First-principles data

Calculations on Mn2Fe3Pt5 in P4/mmm with MACE-MPA-0 (machine-learned potential) (remark: not the ground state) yield an enthalpy of formation of -0.27 eV atom⁻¹.
Calculations on ordered Ba0.25Sr0.75ZrO3 in P-42m, tetragonal with PBE0 yield a calculated energy band gap of 5.82 eV.
With MACE-MPA-0 (machine-learned potential), we obtain for Co7Ge in Pmm2 an enthalpy of formation of -0.03 eV atom⁻¹.
With mTASK, we obtain for In6S7 in P21/m a calculated energy band gap of 0.94 eV. Experiment gives In6S7 (P21/m) a band gap of 0.64 eV (single crystal, electrical conductivity and Hall coefficient against temperature).
Calculations on TaW3Se8 in P-6m2 with GFN1-xTB (tight binding) (remark: without LO-TO splitting) yield a highest phonon wavenumber at q = 0 (without LO–TO splitting) of 308 cm⁻¹.
Calculations on MAX-phase Ti2GaC (-1.2% uniaxial strain along [0001]) with MS-PBEl yield a mean atomic volume of 13.6 Å³ per atom.
Calculations on Fe14AlSi in Cmmm, orthorhombic with PBEsol+DMFT yield a largest persistent d-electron local moment in the paramagnet of 2.029 μB and a max. instantaneous d moment of 2.432 μB.
With r2SCAN, we obtain for FeIr3 in Pm-3m, cubic (-0.8% uniaxial strain along [001]) a magnetization M of 0.00 μB/atom.
Calculations on Cu3NbO4 in I-42m with MACE-MPA-0+D3(BJ) (machine-learned potential) (remark: without LO-TO splitting) yield a highest phonon wavenumber at q = 0 (without LO–TO splitting) of 704 cm⁻¹.
With LDA, we obtain for MnMo7 in P4/mmm, tetragonal (+1.6% biaxial strain in the (100) plane) a density of states N(E) averaged over approximately EF ± 0.2 eV of 0.923 states/eV per atom, a degree of spin polarisation around EF of 18.35 % and a largest atomic spin magnetic moment of 0.736 μB.
With HSE06, we obtain for NaHSe in P21/m a mean atomic volume of 19.7 Å³ per atom.
Calculations on FeRh2Te4 in P-1, triclinic with PET-OMat-S (machine-learned potential) yield a mean atomic volume of 22.6 Å³ per atom.